Calculated properties

We ran LDA on Cd5ZnTe6 (P3m1, trigonal) ((11-20) in-plane biaxial strain of +2.25%, no out-of-plane cell relaxation) and found that its electron effective mass m* is 0.05 m0. When T-lanthanum cuprate (I4/mmm, tetragonal) (uniaxial strain ∥ [001]: +2%) is calculated with PBEsol, the volume per atom is 13.3 A^3/atom. In experiments on unstrained La2CuO4 (Cmce), the volume is 13.58 Å³/atom (diffraction). When tellurium (Pm-3m, cubic) is calculated with LDA, the near-Fermi-level density of states (DOS, window half-width ≈ 0.2 eV) is 0.585 states/eV per atom and the average Fermi velocity is 15.50 10⁵ m/s. We ran MS2 on a 2D sheet of bismuth telluride and found that its theoretical band gap Eg is 1.08 eV. We ran WC on ordered Sc0.5In0.5N (P4/mmm, tetragonal) (remark: doubtful) and found that its orientationally averaged effective hole mass (harmonic average) is 0.505 m0. When InGaPAs (P3m1, trigonal) (uniaxial strain ∥ [0001]: -1%) is calculated with PBE, the volume per atom is 24.9 A^3/atom. When Mo3CrN4 (P-3m1, trigonal) is calculated with PBEsol, the volume per atom is 9.3 A^3/atom. When LuYO3 (P3m1, trigonal) (+1% biaxial strain parallel to (0001)) is calculated with PET-OMat-S (machine-learned potential), the volume per atom is 13.3 A^3/atom. When Sc3B5N8 (Pmm2, orthorhombic) (same cell size and shape as Al3B5N8) is calculated with rev-vdW-DF2, the near-Fermi-level density of states (DOS, window half-width ≈ 0.4 eV) is 0.114 states/eV per atom. When half-Heusler ScAuSn ([001] axis strained by +3%, remaining dimensions unchanged) is calculated with RPBE, the lowest q = 0 optical phonon frequency ν_opt (minus sign if imaginary) is 131.4 1/cm. We ran PET-OMAD-S+D3(BJ) (machine-learned potential) on In3P2As (Imm2, orthorhombic) and found that its lowest q = 0 optical phonon frequency ν_opt (minus sign if imaginary) is 55.05 1/cm. When hexagonal diamond silicon (P6_3/mmc, hexagonal) (uniaxial strain ∥ [1-100]: -1.2%) is calculated with PBEsol, the volume per atom is 19.9 A^3/atom. Experimentally, unstrained Si (Fd-3m) has a volume of 20.02 Å³/atom (298 K, diffraction). We ran PBE on InGaAl2Sb4 (Pm, monoclinic) (remark: doubtful: the gap is so narrow that the bands may be inverted) and found that its electron effective mass m* is 0.04 m0. We ran HSEsol on cubic perovskite rubidium magnesium fluoride and found that its theoretical lowest direct band-gap energy E_dir is 9.548 eV. We ran PBE on Lu6Cr6Mn17 (Fm-3m, cubic) and found that its ΔEf is 0.01 eV atom⁻¹. We ran PBE on Hg2Mn3O8 (C2/m, monoclinic) and found that its electron effective mass m* is 1.36 m0. We ran EAM (force field) on Fe3Co4PtPd4 (Pmm2, orthorhombic) ((010) in-plane biaxial strain of -2.25%, no out-of-plane cell relaxation) and found that its strain energy is 16.32 meV per atom and its mean in-plane stress (negative in compression) is -9.439 GPa. When SnSi3C2Ge2 (Pm) is calculated with PET-OMAD-S (machine-learned potential), the bulk elastic modulus is 95 GPa. We ran LDA on W5Ge3 (I4/mcm) (remark: doubtful: it includes the strain energy of another functional's geometry) and found that its ΔEf is 0.13 eV atom⁻¹. When LiNbO3-type zinc metastannate (R3c, rhombohedral) is calculated with MACE-MPA-0 (machine-learned potential), the volume per atom is 11.7 A^3/atom. When LaAl2BO6 (R32, rhombohedral) is calculated with PBE, the orientationally averaged effective hole mass (harmonic average) is 1.652 m0. When ruthenium aluminide (R-3m, rhombohedral) is calculated with MS2, the theoretical band gap Eg is 0.00 eV. In experiments on RuAl (Pm-3m), the band gap is 0 eV (metallic, no gap). When Zr2AgCuSi4 (P-4m2, tetragonal) ([110] axis strained by +1%, remaining dimensions unchanged) is calculated with PBEsol, the near-Fermi-level density of states (DOS, window half-width ≈ 0.2 eV) is 0.401 states/eV per atom, the strain energy is 1.349 meV per atom and the stress along the uniaxial loading direction (positive for tension) is 2.750 GPa. When PtCu (P4/mmm) is calculated with MEAM (force field), the energy difference ΔE with respect to the Amm2 phase is -274.3 meV per atom. We ran PET-OMat-S (machine-learned potential) on MoW2O9 (Cmmm) (+1.5% uniaxial strain along [001]) and found that its volume per atom is 15.7 A^3/atom. When wurtzite aluminum antimonide (P6_3mc, hexagonal) is calculated with GW (G0W0 from LDA), the theoretical band gap Eg is 1.33 eV. Measurements on AlSb (sphalerite, F-43m) find a band gap of 1.6 eV (298 K). When ordered Sn0.375Si0.625 (R3m, rhombohedral) is calculated with MACE-MPA-0 (machine-learned potential), the polycrystalline shear modulus in the Voigt-Reuss-Hill approximation is 25.63 GPa, the modulus of elasticity (Hill average) is 68.63 GPa, the elastic modulus C11 is 106.8 GPa, the elastic modulus C12 is 54.34 GPa, the elastic modulus C13 is 48.29 GPa and the elastic modulus C33 is 124.5 GPa. When ordered PtSi0.25Ge0.75 (Pm, monoclinic) is calculated with PBE, the near-Fermi-level density of states (DOS, window half-width ≈ 0.2 eV) is 0.462 states/eV per atom. When LaPt5 (P6/mmm, hexagonal) (-3% biaxial strain parallel to (0001)) is calculated with PBEsol, the lattice strain Δd/d0 of the (0001) planes is 2.201 %. When TiSnS4 (P3m1, trigonal) (under 1.5 GPa) is calculated with MACE-MPA-0+D3(BJ) (machine-learned potential), the volume per atom is 20.0 A^3/atom. When CdMnS2 (Cm, monoclinic) (uniaxial strain ∥ [100]: +1.2%) is calculated with LDA, the electron effective mass m* is 0.24 m0. When LiAgMnO2 (C2/c) is calculated with r2SCAN, the maximum spin magnetic moment on a single atom is 4.290 μ_B.